Simulation summary

| Compound | Symmetry | System | Theory | Remark | Result | experiment |
|---|---|---|---|---|---|---|
| tetragonal Sr$_{2}$IrH$_{5}$ | I4mm, No. 107 | - | LDA | - | calculated band gap 0.56 eV | - |
| cubic Sr$_{2}$PtPd | Fm-3m, No. 225 | - | GGA-PBEsol | - | density of states within about 0.2 eV of the Fermi level 0.150 states/eV per atom; shear modulus (Hill average) 24.73 GPa; Young's modulus (Hill average) 64.99 GPa; elastic constant C11 87.00 GPa; elastic constant C12 43.75 GPa; elastic constant C44 27.05 GPa | - |
| Ba3In2O5Se | P4/mmm | - | LAK | - | calculated band gap 1.29 eV | - |
| rhombohedral Sc$_{2}$BiSe | R-3m, No. 166 | - | MS-B86bl | - | formation energy -1.13 eV/atom | - |
| Y2Ni2Ga | Immm | - | r²SCAN | - | volume 18.4 Å³/atom | - |
| trigonal Ca$_{2}$Au$_{2}$AsP | P3m1, No. 156 | - | PET-MAD-S 1.6 (machine-learned potential) | - | lowest optical phonon at the zone centre (negative if imaginary) 37.60 cm⁻¹ | - |
| InAl3N3As | Pm | - | r²SCAN | - | density of states within about 0.2 eV of the Fermi level 0.050 states/eV per atom | - |
| rhombohedral Al$_{4}$SiGe$_{3}$O$_{14}$ | R-3m, No. 166 | - | r²SCAN | - | volume 9.0 Å³/atom | - |
| tetragonal BaCaAsF | P4/nmm, No. 129 | - | BEEF-vdW | without LO-TO splitting | highest zone-center phonon frequency 246 cm-1 | - |
| trigonal In$_{3}$Ga$_{5}$Se$_{5}$S$_{3}$ | P3m1, No. 156 | - | rVV10 | - | lowest optical phonon at the zone centre (negative if imaginary) 13.18 cm⁻¹ | - |
| orthorhombic Al$_{3}$NPAs | Imm2, No. 44 | P = 10 GPa | BLYP | - | calculated band gap 0.75 eV | - |
| rhombohedral NaIn$_{2}$BiI$_{6}$ | R3, No. 146 | - | PET-MAD-S 1.6 (machine-learned potential) | - | formation energy -0.83 eV/atom | - |
| Pd4AuSn | C2 | - | r²SCAN+SOC | - | density of states within about 0.4 eV of the Fermi level 0.485 states/eV per atom | - |
| monoclinic MgAu$_{2}$SnSSe$_{3}$ | Cm, No. 8 | - | PET-OMat-S (machine-learned potential) | - | formation energy -0.39 eV/atom | - |
| rhombohedral SnZrCl$_{6}$ | R-3, No. 148 | uniaxial strain ε = -0.8% along [0001] | r²SCAN | - | lowest optical phonon at the zone centre (negative if imaginary) 42.24 cm⁻¹ | - |
| rhombohedral gadolinium orthoaluminate (GdAlO$_{3}$) | R-3c, No. 167 | - | r²SCAN | - | calculated band gap 4.47 eV | GdAlO3 (Pnma): optical gap 7.08 eV (host exciton energy) |
| monoclinic cadmium metavanadate (CdV$_{2}$O$_{6}$) | C2/m, No. 12 | - | GGA-PBEsol | doubtful | volume 13.9 Å³/atom | volume 12.01 Å³/atom (diffraction) |
| tetragonal Rh$_{2}$CuAl$_{4}$ | P4/mmm, No. 123 | - | GGA-PBEsol | - | calculated band gap 0.00 eV | - |
| monoclinic In$_{2}$Al$_{2}$N$_{3}$Sb | Pm, No. 6 | (100) biaxial strain, ε = -1.5% | r²SCAN | doubtful | energy relative to the unstrained cell 5.092 meV/atom | - |
| WC-type zirconium monotelluride | - | uniaxial strain ε = +1.5% along [11-20] | LDA | without LO-TO splitting | highest zone-center phonon frequency 215 cm-1 | - |
| tetragonal SnGe$_{2}$SiS$_{8}$ | P-4, No. 81 | - | GGA-PBEsol | - | volume 24.1 Å³/atom | - |
| monoclinic Li$_{2}$PbGeSe$_{3}$S | Cm, No. 8 | - | r²SCAN | - | formation energy -0.88 eV/atom | - |
| tetragonal BeZn$_{2}$CdTe$_{4}$ | P-42m, No. 111 | - | r²SCAN | - | lowest optical phonon at the zone centre (negative if imaginary) 49.00 cm⁻¹; mean electronic relative permittivity 7.548; long-wavelength refractive index (mean over directions) 2.747 | - |
| orthorhombic Y$_{2}$Mn$_{2}$IrRuGe$_{4}$ | C222, No. 21 | - | r²SCAN+rVV10 | doubtful: it includes the strain energy of another functional's geometry | energy of mixing from YMnRuGe2 and YMnIrGe2 in the I-4m2 structure -3.381 meV/atom | - |